{"formula": "hexagonal Mn3Sn", "sg": "P63/mmc", "xc": "PBEsol", "density of states within about 0.4 eV of the Fermi level [states/eV per atom]": 1.248, "spin polarisation near the Fermi level [%]": 31.69, "largest spin moment on one atom [μB]": 1.649, "experiment": "ordered moment 2.54 μB (single crystal, for Mn, single-crystal neutron diffraction at 300 K)"}
{"formula": "MgPt₆Ga", "sg": "P4/mmm, #123", "case": "Zn substituting for Pt (next to 4 Mg and 8 Pt), 1 of 24 replaced", "xc": "PBEsol", "density of states within about 0.4 eV of the Fermi level [states/eV per atom]": 0.626}
{"formula": "4Hb-TaSe2", "sg": "P63/mmc", "case": "Na substituting for Ta (site 2 of 2), 25% Na", "xc": "LDA", "density of states within about 0.4 eV of the Fermi level [states/eV per atom]": 0.561}
{"formula": "Sc₄BiTe₃", "sg": "I4/mmm, #139", "xc": "r²SCAN", "density of states within about 0.4 eV of the Fermi level [states/eV per atom]": 0.706}
{"formula": "W₇Mo₅", "sg": "C2/m, #12", "xc": "PBEsol", "density of states within about 0.4 eV of the Fermi level [states/eV per atom]": 0.546, "shear modulus (Hill average) [GPa]": 145.8, "Young's modulus (Hill average) [GPa]": 377.3, "Poisson's ratio (Hill average)": 0.294, "longitudinal speed of sound in a polycrystal [km/s]": 5.637, "transverse speed of sound in a polycrystal [km/s]": 3.043}
{"formula": "Y2PdGa7", "sg": "P4mm", "case": "neutral Y vacancy (next to 16 Ga), 30-atom cell", "xc": "PBEsol", "density of states within about 0.4 eV of the Fermi level [states/eV per atom]": 0.322}
{"formula": "PtCu₃", "sg": "R-3m, #166", "case": "Zn substituting for Cu (site 2 of 4), 16.7% Zn-doped", "xc": "PBEsol", "density of states within about 0.4 eV of the Fermi level [states/eV per atom]": 0.361}
{"formula": "HfMn₄Ga", "sg": "F-43m, #216", "case": "neutral Ga antisite on the Hf site, calculated in a cell of 24 atoms", "xc": "HSE06", "density of states within about 0.4 eV of the Fermi level [states/eV per atom]": 0.387, "spin polarisation near the Fermi level [%]": 3.40, "net spin moment of the cell [μB]": 54.15, "largest spin moment on one atom [μB]": 3.582}
{"formula": "ordered W₀.₅Mo₂.₅Ir₂Pt", "sg": "Pmm2, #25", "xc": "r²SCAN+D3(BJ)", "density of states within about 0.4 eV of the Fermi level [states/eV per atom]": 0.605}
{"formula": "ZrTiTe₃", "sg": "P-1, #2", "case": "Br substituting for Te (4-fold site), 1 of 18 replaced", "xc": "HSE06", "density of states within about 0.4 eV of the Fermi level [states/eV per atom]": 0.468}
{"formula": "gamma-Nb₄N₃", "sg": "I4/mmm, #139", "case": "Mg substituting for Nb (4-fold site), 1 of 20 replaced", "xc": "r²SCAN", "density of states within about 0.4 eV of the Fermi level [states/eV per atom]": 0.379}
{"formula": "full-Heusler MnCo₂Si", "case": "As substituting for Mn, 1 of 8 replaced", "xc": "PBEsol", "density of states within about 0.4 eV of the Fermi level [states/eV per atom]": 0.403, "spin polarisation near the Fermi level [%]": 37.55, "net spin moment of the cell [μB]": 38, "largest spin moment on one atom [μB]": 3.012}
{"formula": "IrRh₂Ni₂Al₅", "sg": "R3m, #160", "xc": "r²SCAN", "density of states within about 0.4 eV of the Fermi level [states/eV per atom]": 0.401}
{"formula": "YCo₂AlC", "sg": "Cmcm, #63", "case": "Rh substituting for Co, 1 of 12 replaced", "xc": "HSE06", "density of states within about 0.4 eV of the Fermi level [states/eV per atom]": 0.357}
{"formula": "PtSe", "sg": "Fm-3m, #225", "xc": "GFN1-xTB (tight binding)", "density of states within about 0.4 eV of the Fermi level [states/eV per atom]": 0.615, "elastic constant C11 [GPa]": 235.4, "elastic constant C12 [GPa]": 91.05, "elastic constant C44 [GPa]": -7.01}
{"formula": "Co6Hf2ZrSi6", "sg": "C2/m", "xc": "r²SCAN+rVV10", "density of states within about 0.4 eV of the Fermi level [states/eV per atom]": 0.475}
{"formula": "Hf₂RuSi₂", "sg": "C2/m, #12", "xc": "HSEsol", "density of states within about 0.4 eV of the Fermi level [states/eV per atom]": 0.327}
{"formula": "Sr₄BiP₂", "sg": "I-42d, #122", "case": "Sn substituting for Bi, 25% Sn-doped", "xc": "HSE03", "density of states within about 0.4 eV of the Fermi level [states/eV per atom]": 0.527}
{"formula": "Au₂GaTe₃", "sg": "Cc, #9", "case": "I substituting for Te (site 3 of 3), 1 of 18 replaced", "xc": "HSE06", "density of states within about 0.4 eV of the Fermi level [states/eV per atom]": 0.311}
{"formula": "Pt2Zn3Sn2", "sg": "P63/mmc", "case": "neutral Zn interstitial, 42-atom cell", "xc": "HSE12s", "density of states within about 0.4 eV of the Fermi level [states/eV per atom]": 0.211}
{"formula": "Al₂B₅N₅As₂", "sg": "R3m, #160", "case": "P substituting for N (site 4 of 5), 5% P-doped", "xc": "r²SCAN", "density of states within about 0.4 eV of the Fermi level [states/eV per atom]": 0.071}
{"formula": "L12 Pt3Ag", "sg": "Pm-3m", "case": "Mo substituting for Pt, 1 in 24", "xc": "PBEsol", "density of states within about 0.4 eV of the Fermi level [states/eV per atom]": 0.801}
{"formula": "kappa-phase Zr₉Mo₄O₃", "case": "N substituting for O, 1 of 6 replaced", "xc": "HSE06", "density of states within about 0.4 eV of the Fermi level [states/eV per atom]": 0.469}
{"formula": "Hf3Ge2", "sg": "P4/mbm", "case": "Cd substituting for Hf (4-fold site), 1 in 18", "xc": "BEEF-vdW", "density of states within about 0.4 eV of the Fermi level [states/eV per atom]": 0.554}
{"formula": "Ca₂Ag₃AlSn₄", "sg": "C222, #21", "case": "Ge substituting for Sn (site 3 of 3), 1 of 12 replaced", "xc": "PBEsol", "density of states within about 0.4 eV of the Fermi level [states/eV per atom]": 0.225}
{"formula": "CaPd₁₂Sn₃", "sg": "P4/mmm, #123", "case": "Pb substituting for Sn (site 2 of 2), 1 of 6 replaced", "xc": "r²SCAN+SOC", "density of states within about 0.4 eV of the Fermi level [states/eV per atom]": 0.489}
{"formula": "ZrVN₂", "sg": "I4₁/amd, #141", "case": "Cr substituting for vanadium, 1 of 8 replaced", "xc": "PBEsol", "remark": "not the ground state", "density of states within about 0.4 eV of the Fermi level [states/eV per atom]": 0.646, "spin polarisation near the Fermi level [%]": 34.04, "net spin moment of the cell [μB]": 9.892, "largest spin moment on one atom [μB]": 2.233}
{"formula": "HfIrCoGa", "sg": "F-43m, #216", "xc": "OFR2", "density of states within about 0.4 eV of the Fermi level [states/eV per atom]": 0.290, "spin polarisation near the Fermi level [%]": 82.09, "largest spin moment on one atom [μB]": 1.059}
{"formula": "Ca3ZnAl3Sn2", "sg": "P31m", "case": "In substituting for Sn, 1 in 12", "xc": "HISS", "density of states within about 0.4 eV of the Fermi level [states/eV per atom]": 0.270}
{"formula": "SrPdP", "sg": "P2₁3, #198", "case": "Ag substituting for Pd, 1 of 8 replaced", "xc": "r²SCAN+rVV10", "density of states within about 0.4 eV of the Fermi level [states/eV per atom]": 0.355}
{"formula": "Nb4Cu8AlGa3", "sg": "I4/mmm", "xc": "BEEF-vdW", "density of states within about 0.4 eV of the Fermi level [states/eV per atom]": 0.536, "energy of mixing from NbCu2Al and NbCu2Ga in the P4/mmm structure [meV/atom]": 0.574}
{"formula": "LaRuSi₂", "sg": "P2₁/m, #11", "case": "Pt substituting for Ru, 1 of 8 replaced", "xc": "PBEsol", "density of states within about 0.4 eV of the Fermi level [states/eV per atom]": 0.409}